Volume: calculated and measured

### Cs2TiGe3O9 (P63/m)
| source | value | notes |
|---|---|---|
| DFT (r2SCAN) | 15.68 Å³/atom | calculated |
| PET-MAD-S 1.6 (machine-learned potential) | 15.71 Å³/atom | calculated |
| DFT (PBE) | 16.31 Å³/atom | calculated |
| r2SCAN+rVV10 | 15.42 Å³/atom | calculated |
| hybrid DFT (HSE06) | 15.75 Å³/atom | calculated |
| r2SCANh | 15.56 Å³/atom | calculated |
| lab | 15.46 Å³/atom | diffraction |

### Ca5Cu6O12 (P2/c)
| source | value | notes |
|---|---|---|
| DFT (r2SCAN) | 12.19 Å³/atom | calculated |
| r2SCAN+U | 12.19 Å³/atom | calculated |
| lab | 12.23 Å³/atom | diffraction |

### NdB2C2 (P4/mbm)
| source | value | notes |
|---|---|---|
| DFT (r2SCAN) | 11.09 Å³/atom | calculated |
| lab | 10.91 Å³/atom | diffraction |

### YMgAg (P-62m)
| source | value | notes |
|---|---|---|
| PET-OMat-S (machine-learned potential) | 23.7 Å³/atom | calculated |
| BEEF-vdW | 24.03 Å³/atom | calculated |
| DFT (PBEsol) | 22.61 Å³/atom | calculated |
| MACE-MPA-0 (machine-learned potential) | 23.87 Å³/atom | calculated |
| DFT (PBE) | 23.74 Å³/atom | calculated |
| DFT (r2SCAN) | 23.47 Å³/atom | calculated |
| PET-MAD-S 1.6 (machine-learned potential) | 23.25 Å³/atom | calculated |
| lab | 23.37 Å³/atom | diffraction |